formula & symmetry & system & theory & remark & result & expt. \\
\hline
cesium strontium iodide & Pm-3m & - & PBE & - & average volume per atom 54.1 A^3/atom & - \\
HfSSe & P3m1 & +1.5% uniaxial strain along [1-100] & PBE+D3(BJ) & - & unit-cell parameter a 3.695 Å; lattice parameter c 5.910 Å; ρ 6.943 g/cm^3; ⟨d$_{NN}$⟩ 2.580 Å; d$_{min}$(S–first shell) 2.535 Å; longest S–X distance (X = first-shell neighbor) 2.546 Å & - \\
HfSiO4 & Cmmm & +4.5% shear strain between [010] and [100] & SCAN & - & direction-averaged hole mass m$_h$ (harmonic mean) 1.792 m₀; strain energy E$_s$ 4.929 meV atom⁻¹; shear component of the stress tensor 3.518 GPa & - \\
CaMgAsI & Pmm2 & - & HSE06@PBE & - & calculated energy band gap 1.79 eV & - \\
Pb$_3$Ti$_2$SnO$_9$ & P4mm & +1.5% biaxial strain in the (001) plane & HSE06 & doubtful: it includes the strain energy of another functional's geometry & strain energy E$_s$ 4.507 meV atom⁻¹ & - \\
monoclinic GaAlO3 & C2/m & -1.6% uniaxial strain along [100] & PBE+D3(BJ) & - & calculated smallest valence-to-conduction band gap at the same k-point 3.660 eV & GaAlO3 (alloy, R-3c): band gap 6.45 eV (film, XPS energy-loss onset) \\
Ag3Au5 & I4/mmm & +2% biaxial strain in the (110) plane, other dimensions held & PBEsol & - & ⟨d$_{NN}$⟩ 2.893 Å; d$_{min}$(Au–first shell) 2.893 Å; longest Au–X distance (X = first-shell neighbor) 2.939 Å & - \\
perovskite RbMnF3 & Pm-3m & +1.6% biaxial strain in the (001) plane & PBE & - & maximum spin magnetic moment on a single atom 4.414 μB; strain energy E$_s$ 1.954 meV atom⁻¹; average in-plane stress (tensile positive) 1.610 GPa & - \\
Na$_2$MnCl$_4$ & Pbam & spins alternating (010) planes & PBE & - & average volume per atom 23.1 A^3/atom & Na2MnCl4 (Pbam): volume 22.66 Å³/atom (diffraction) \\
potassium telluride & Fm-3m & - & rSCAN & - & average volume per atom 45.5 A^3/atom & volume 45.15 Å³/atom (diffraction) \\
mercury(I) chloride & I4/mmm & -2% biaxial strain in the (100) plane & r2SCAN & - & effective mass of electrons 0.50 m₀ & - \\
CoFe2 & Fmmm & -2% biaxial strain in the (001) plane & PBE & - & average band velocity magnitude at E$_F$ 4.036 10⁵ m/s; spin polarisation of the electronic states near the Fermi level -36.43 %; maximum spin magnetic moment on a single atom 2.548 μB; strain energy E$_s$ 11.44 meV atom⁻¹; average in-plane stress (tensile positive) -8.362 GPa & - \\
In2NSb & P3m1 & - & CHGNet 0.3.0 (machine-learned potential) & doubtful: it relaxed to a cell whose proportions differ from the given one's by over 8% & average volume per atom 23.0 A^3/atom & - \\
hcp copper & P6$_3$/mmc & - & LDA & - & mean density of states in a window of roughly ±0.2 eV centred on E$_F$ 0.313 states/eV per atom; average band velocity magnitude at E$_F$ 10.22 10⁵ m/s & - \\
WAlN$_2$ & P3m1 & - & PBE & without LO-TO splitting & top zone-centre optical mode 754 cm⁻¹ & - \\
La$_2$Ag$_4$CaCd & P4/mmm & - & PBE & - & single-crystal elastic constant C33 67.13 GPa; single-crystal elastic constant C44 13.46 GPa; ν$_H$ 0.382; longitudinal acoustic velocity (polycrystalline average) 3.127 km s⁻¹; polycrystalline transverse sound velocity 1.367 km s⁻¹; θ$_D$ from the mean sound velocity 156.5 K & - \\
HfZrSn$_2$O$_8$ & Pmmm & - & PBE & - & formation energy per atom -2.51 eV/atom & - \\
Hg$_2$PCl & P3m1 & on the lattice of Cd2PCl & PBEsol & - & lowest zone-centre optic mode frequency (negative when imaginary) 16.27 cm⁻¹ & - \\
Ga2TeSe & R3m & -1.5% biaxial strain in the (0001) plane & PBE+D3(BJ) & - & ε$_{zz}$ (z normal to the (0001) plane) 1.068 % & - \\
corundum-type V2O3 & R-3c & +3% uniaxial strain along [0001] & PBE & - & unit-cell parameter a 4.911 Å; lattice parameter c 14.76 Å; ρ 4.844 g/cm^3; ⟨d$_{NN}$⟩ 1.981 Å; d$_{min}$(O–first shell) 1.981 Å; longest O–X distance (X = first-shell neighbor) 2.098 Å & unstrained V2O3 (R-3c): a = 4.954, c = 13.989 Å (295 K, powder XRD); unstrained V2O3 (corundum, R-3c): density 4.87 g/cm³ (given as specific gravity) \\
W$_4$Ag & I4/m & - & PET-OMAD-S (machine-learned potential) & - & Voigt–Reuss–Hill shear modulus 80.62 GPa; VRH Young's modulus 218.8 GPa; single-crystal elastic constant C11 342.1 GPa; single-crystal elastic constant C12 177.7 GPa; single-crystal elastic constant C13 224.3 GPa; single-crystal elastic constant C33 374.5 GPa & - \\
Ga$_5$Sb$_4$As & R3m & - & PET-OMat-S (machine-learned potential) & - & single-crystal elastic constant C44 25.98 GPa; ν$_H$ 0.238; estimated Vickers hardness (empirical correlation) 4.436 GPa; longitudinal acoustic velocity (polycrystalline average) 4.033 km s⁻¹; polycrystalline transverse sound velocity 2.365 km s⁻¹; θ$_D$ from the mean sound velocity 254.7 K & - \\
Co2Ni2GeSi3 & Pm & +3% biaxial strain in the (001) plane & PBE & - & ε$_{zz}$ (z normal to the (001) plane) -2.707 % & - \\
BST50 & Fm-3m & - & LDA & - & calculated energy band gap 1.74 eV & BaSrTi2O6 (alloy, Pm-3m): band gap 3.46 eV (film, optical absorption edge) \\
KNbO3 & P4mm & +2.4% uniaxial strain along [100] & HSE06 & - & calculated energy band gap 2.82 eV & - \\
Hg2SSe & P3m1 & +1.2% biaxial strain in the (0001) plane & PET-OMat-S (machine-learned potential) & - & average volume per atom 29.3 A^3/atom & - \\
GaAlBAs$_3$ & P3m1 & - & SevenNet-0 (machine-learned potential) & - & B$_0$ 72 GPa & - \\
M'-type yttrium tantalate & - & -0.5% biaxial strain in the (100) plane & PBEsol & - & calculated energy band gap 3.96 eV & YTaO4 (P2/c): optical gap 5.1 eV (at an unstated temperature, from absorption and luminescence, on a powder) \\
rubidium graphite & Fddd & -1.2% uniaxial strain along [010] & r2SCAN & doubtful & mean density of states in a window of roughly ±0.4 eV centred on E$_F$ 0.174 states/eV per atom & - \\
TiIr$_3$Si$_3$Ge & Pm & - & PBE & - & mean density of states in a window of roughly ±0.2 eV centred on E$_F$ 0.488 states/eV per atom & - \\
stannite-type CuZn$_2$GaS$_4$ & - & +2% uniaxial strain along [001] & r2SCAN & - & average volume per atom 19.2 A^3/atom & unstrained CuZn2GaS4 (I-42m): volume 19.03 Å³/atom (299 K, diffraction) \\
Ba$_3$ReH$_7$ & P6$_3$/mmc & - & PET-OMAD-S+D3(BJ) (machine-learned potential) & - & average volume per atom 16.9 A^3/atom & - \\